Calculated properties

1. beta-tridymite O2Si (P6_3/mmc, hexagonal): DFT-PBEsol theoretical energy band gap 5.48 eV; vs experiment: O2Si (phase not stated): band gap 9.0 eV (indirect)
2. O6SnSr2Ti (I4/m, tetragonal): DFT-PBE theoretical energy band gap 3.07 eV
3. Ge4SSe3 (Pm, monoclinic), -1% [001] uniaxial strain: GLLB-SC theoretical energy band gap 1.54 eV; vs experiment: GeS0.25Se0.75 (alloy, Pnma): band gap 1.27 eV (nanostructure, diffuse reflectance)
4. Ca3Cl3P perovskite, in the unit cell of Ca3AsCl3: DFT-PBEsol theoretical energy band gap 1.74 eV